Calculated properties

monoclinic TaSn3S8 (P2/m), Cl substituting for S (site 1 of 4), 1 in 16
functional: r²SCAN+D3(BJ)
DOS within ~0.4 eV of E_F: 0.287 states/eV per atom

trigonal Cd8S3Se5 (P3m1), Br substituting for Se (site 2 of 5), 1 in 15
functional: HSE
calculated energy gap between occupied and unoccupied states: 0.000 eV

4H-GeC (P63mc), neutral Ge vacancy (site 1 of 2), 32-atom cell, Ge-rich
functional: DFT-LDA
remark: doubtful: it includes the strain energy of another functional's geometry
E_f: 6.7 eV

Zn3Ta2O8 (C2/c), Se substituting for Zn (site 1 of 2), 1 in 6
functional: HSE
calculated largest gap near E_F: 3.199 eV
calculated energy gap between occupied and unoccupied states: 3.199 eV
experiment: undoped Zn3Ta2O8 (C2/c): band gap 4.5 eV (powder, UV-Vis diffuse reflectance)

cubic VMnFeAl(110) (F-43m), 6.0 Å film
functional: vdW-DF2
remark: doubtful
electron work function: 4.5 eV

orthorhombic Ti2Pd3(100) (Cmcm), 7.0 Å film
functional: GGA-PBEsol
electron work function: 4.9 eV

cubic Co4InS8 (F-43m)
functional: PBEsol+DMFT
largest paramagnetic-state d-shell local moment at long times: 0.128 Bohr magnetons
largest instantaneous d-shell magnetic moment: 1.306 Bohr magnetons
m*/m_band: 1.143

monoclinic Rb2CdSbH(010) (P21/m), 7.1 Å film
functional: HISS+SOC
ionisation energy: 3.2 eV

rhombohedral Ti3Cr2C2N3 (R-3m), neutral N vacancy defect (next to 6 Ti), 40-atom cell
functional: GGA-PBEsol
DOS within ~0.4 eV of E_F: 0.598 states/eV per atom
degree of spin polarisation around E_F: 35.19 %
net spin magnetization integrated over the cell: 12.43 Bohr magnetons
largest local magnetic moment (spin contribution): 1.538 Bohr magnetons

monoclinic NaSnF2Br(010) (P21/m), 6.1 Å film
functional: GGA-PBEsol
ionisation energy: 5.6 eV

triclinic AgInZrTe3 (P-1), S substituting for Te (3-fold site), 1 in 18
functional: GGA-PBEsol
substitutional energy: -0.6 eV

In3Ga2Te5 (C2/m), (100) surface, 10.9 Å film
functional: r²SCAN
electron work function: 4.5 eV

orthorhombic Ca4MgTe4S (Immm)
functional: SevenNet-0 (machine-learned potential)
ΔE_f: -1.6 eV per atom

tetragonal Hf5Ru4Co(110) (P4/mmm), 6.8 Å film
functional: HSE
DOS within ~0.2 eV of E_F: 0.509 states/eV per atom

GaSe (P-6m2), In substituting for Se (site 2 of 2), 1 in 16
functional: r²SCAN+D3(BJ)
remark: doubtful
substitutional energy: 3.4 eV

rhombohedral Sr2CuO2Br(11-20) (R-3m), 4.0 Å film
functional: r²SCAN
surface energy: 0.6 J m⁻²

Ba2ZnBi2 (Cmc21), (100) surface, 9.7 Å film
functional: HSE
ionisation energy: 3.7 eV

tetragonal U2Cu4As5(101) (I4/mmm), 3.9 Å film
functional: r²SCAN
remark: doubtful
electron work function: 5.1 eV

Sc4PdZnGa2, (11-20) film, about 9 Å thick ({110} on the underlying cubic axes)
functional: r²SCAN
DOS within ~0.2 eV of E_F: 0.751 states/eV per atom

tetragonal Ba2SrGa (P4/mmm)
functional: HSE
remark: doubtful: it includes the strain energy of another functional's geometry
ΔE_f: -0.2 eV per atom

triclinic VO2(010) (P-1), 10.0 Å film
functional: r²SCAN
DOS within ~0.2 eV of E_F: 0.202 states/eV per atom
degree of spin polarisation around E_F: 100 %
largest local magnetic moment (spin contribution): 1.488 Bohr magnetons

orthorhombic Co8Fe3Ru3Ni2 (Fmm2)
functional: SOGGA
DOS within ~0.4 eV of E_F: 1.471 states/eV per atom
degree of spin polarisation around E_F: -6.08 %
largest local magnetic moment (spin contribution): 2.491 Bohr magnetons

zinc blende GaP, W substituting for Ga, 1 in 16
functional: HSE
calculated energy gap between occupied and unoccupied states: 0.000 eV
net spin magnetization integrated over the cell: 1 Bohr magnetons
largest local magnetic moment (spin contribution): 0.617 Bohr magnetons

ScNi2Sb (P63/mmc), (10-10) surface, 3.6 Å film
functional: r²SCAN+rVV10
electron work function: 3.4 eV